Calculated properties

C₄H₁₈N₂O₉P₂ in P1̄, No. 2 by r²SCAN+rVV10 → V/N 8.2 Å3/atom [expt.: volume 8.70 Å³/atom (diffraction)]
Ca₃PtBi₂ in Pnma, No. 62 by r²SCAN+rVV10 → V/N 28.6 Å3/atom
Cs₂TcI₆ in Fm3̄m, No. 225 by r²SCAN+rVV10 → V/N 41.0 Å3/atom
Ca3Ga2Al4 in C2/m by DFT-r2SCAN → V/N 22.7 Å3/atom
Al₂Se₃ (aluminum selenide) in Imm2, No. 44 by r²SCAN+rVV10 → V/N 24.8 Å3/atom [expt.: Al2Se3 (Cc): volume 24.63 Å³/atom (diffraction)]
InZrSeS in R3m, No. 160 by DFT-r2SCAN → V/N 24.7 Å3/atom
C30H24CoN8O10 in P-1 by r²SCAN+rVV10 → V/N 9.3 Å3/atom
Ca₃Mg₇Pt₄ in C2/m, No. 12 by DFT-r2SCAN → V/N 21.4 Å3/atom
HfZnGa in P6₃/mmc, No. 194 by DFT-r2SCAN → V/N 16.6 Å3/atom
Tl₂LaNpS₄ in P2/m, No. 10 by r²SCAN+rVV10 → V/N 28.0 Å3/atom
Ba2BiSbS5 in Cmc21 by r²SCAN+rVV10 → V/N 27.9 Å3/atom
CuMgPtO₄ in Imma, No. 74 by r²SCAN+U → V/N 11.2 Å3/atom
AgIn₂Ga in Amm2, No. 38 by DFT-r2SCAN → V/N 22.0 Å3/atom
ordered Ga₀.₇Al₀.₃ in C2/m, No. 12 by DFT-r2SCAN → V/N 17.1 Å3/atom
VWRh₆ in P6̄m2, No. 187 by DFT-r2SCAN → V/N 13.7 Å3/atom
LiTl₂AgSe₄ in I4̄, No. 82 by r²SCAN+rVV10 → V/N 27.7 Å3/atom